DFT results

Q: What does r²SCAN give for NaRhP2O7 (P21)?
A: The volume is 11.9 Å³/atom.

Task: estimate the r²SCAN result for Ir3Sm2Ge5 (Ibam, #72).
Answer: volume 18.2 Å³/atom

Task: estimate the r2SCAN+rVV10 result for C5H4CuO4 (P41212, #92).
Answer: volume 9.2 Å³/atom

Q: What does r2SCAN+U give for V2AuO6 (P-1, #2)?
A: The volume is 13.6 Å³/atom.

Task: estimate the r2SCAN+U result for Mn3Cr2VP6O24 (P1, #1).
Answer: volume 11.8 Å³/atom

Task: estimate the r²SCAN result for Al2ZnAgY4 (R-3m, #166).
Answer: volume 23.6 Å³/atom

Q: What does r²SCAN give for Cu4Al (P21/m)?
A: The volume is 11.9 Å³/atom.

Task: estimate the r2SCAN+rVV10 result for Na2K3RbBr6 (C2/m, #12).
Answer: volume 32.8 Å³/atom

Task: estimate the r²SCAN result for YPd2Zn (P63/mmc).
Answer: volume 18.5 Å³/atom

Task: estimate the r²SCAN result for GaTi2 (Cmcm, #63).
Answer: volume 16.3 Å³/atom
Measurements on GaTi2 (P63/mmc) find a volume of 16.15 Å³/atom (diffraction).

Task: estimate the r²SCAN result for RuCrV6 (Cmmm, #65).
Answer: volume 12.9 Å³/atom

Task: estimate the r2SCAN+rVV10 result for AuHgNaS2 (Pccm, #49).
Answer: volume 23.3 Å³/atom